Calculated properties

Task: estimate the GGA-PBEsol result for an ultrathin sheet of Sn3S2Se4.
Answer: hole mass (harmonic mean over directions) 0.511 m_e

Q: What does GGA-PBEsol give for WTi7N8 (P-3m1)?
A: The density of states within about 0.4 eV of the Fermi level is 0.536 states/eV per atom.

Task: estimate the PET-MAD-S 1.6 (machine-learned potential) result for the Ca2OsH6 (111) surface (No. 225) (12.4 Å thick film).
Answer: surface energy 0.64 J/m²

Task: estimate the HSE03 result for Ba4ZnCd3O4Se4 (No. 6) (remark: doubtful: it includes the strain energy of another functional's geometry).
Answer: energy of mixing from BaZnOSe and BaCdOSe in the Pm structure 2.918 meV/atom

Task: estimate the SevenNet-l3i5 (machine-learned potential) result for a P-on-O substitution (site 1 of 3) in GeSi3O8 (No. 65) (1/16 substitution) (remark: doubtful: it relaxed to a cell whose proportions differ from the given one's by over 8%).
Answer: substitution energy 8.15 eV

Task: estimate the GGA-PBEsol result for a P-on-S substitution in CuS2 (No. 205) (1/16 substitution).
Answer: substitution energy 0.29 eV

Q: What does GGA-PBEsol give for Ag substituting for Cu in Cu (Fm-3m) (1 in 27)?
A: The density of states within about 0.4 eV of the Fermi level is 0.294 states/eV per atom.

Task: estimate the PBE+D3(BJ) result for a Pb-on-Au substitution in P-AuBr (-1.6% biaxial strain in the (001) plane, 1/16 doping) (remark: doubtful: the moment doesn't fit the electron count, so bands are partly filled on this k-mesh).
Answer: net spin moment of the cell 0.556 μB and largest spin moment on one atom 0.077 μB

Q: What does GGA-PBE give for the Sc2AlN3 (10-10) surface (No. 164) (8.1 Å thick film)?
A: The surface energy is 2.87 J/m².

Q: What does HSE give for an ultrathin sheet of KYF2I2 (No. 160) (3 ML)?
A: The calculated band gap is 0.00 eV.

Q: What does PBE0@PBE give for a neutral Si antisite on the Hf site in HfSiO4 (No. 119) (biaxially strained by +1% in the (001) plane (ordered-cell indices), supercell of 24 atoms)?
A: The calculated widest gap near the Fermi level is 6.990 eV and the calculated gap between filled and empty levels is 6.990 eV.
In the lab, undoped HfSiO4 (amorphous) shows a band gap of 6.0 eV.

Q: What does vdW-DF give for WMoC (No. 156)?
A: The density of states within about 0.2 eV of the Fermi level is 0.466 states/eV per atom and the mean Fermi velocity is 6.537 10⁵ m/s.

Q: What does DFT-LDA give for a Br-on-S substitution in Ga4TeSSe2 (No. 156) (1/4 substitution) (remark: doubtful: it includes the strain energy of another functional's geometry)?
A: The substitution energy is 0.76 eV.

Q: What does r²SCAN give for InScAlGaO6 (No. 146) (remark: doubtful: it includes the strain energy of another functional's geometry)?
A: The energy of mixing from InAlGa2O6 and InSc2AlO6 in the R3 structure is -2.272 meV/atom.

Task: estimate the GGA-PBEsol result for zinc blende AlP.
Answer: volume 20.4 Å³ per atom

Q: What does RPBE give for Zn2SnSiO6 (No. 146)?
A: The electron effective mass is 0.27 electron masses.

Task: estimate the DFT-LDA result for SnGeSe2 (No. 31).
Answer: shear modulus (Hill average) 23.31 GPa, Young's modulus (Hill average) 58.33 GPa and Poisson's ratio (Hill average) 0.251

Q: What does GGA-PBEsol give for 6H-ZnS?
A: The calculated smallest direct gap is 2.109 eV.
Experiment gives ZnS (P63mc) a band gap of 3.84 eV (6H).

Q: What does r2SCAN+rVV10 give for a (100) film of Pt2GeSi (about 10 Å thick ({110} on the underlying tetragonal axes), with Sn for the outermost Ge) (remark: doubtful)?
A: The work function is 4.40 eV.

Q: What does GGA-PBE give for an O-on-F substitution in rutile-type MgF2 (+1.5% biaxial strain in the (001) plane, 1/16 doping)?
A: The substitution energy is 3.87 eV.

Task: estimate the GGA-PBE result for the (11-20) surface of Cd5S3Se2 (R-3m) (4.0 Å film).
Answer: calculated band gap 1.07 eV

Q: What does GGA-PBE give for the beta-NaFeO2-type MgSiN2 (010) surface (13.0 Å thick film)?
A: The ionization energy is 5.47 eV.

Q: What does GGA-PBEsol give for the ScNbC2 (11-20) surface (No. 166) (4.8 Å thick film)?
A: The mean distance to the nearest neighbour is 2.159 Å, the distance between the film's outermost nuclei is 3.132 Å and the shortest distance between two atoms is 2.115 Å.

Q: What does GGA-PBE give for half-Heusler CePdBi?
A: The lattice constant a is 6.870 Å, the density is 9.332 g/cm³, the mean distance to the nearest neighbour is 2.975 Å and the shortest distance between two atoms is 2.975 Å.
As measured, it has a = 6.818 Å (powder, X-ray diffraction).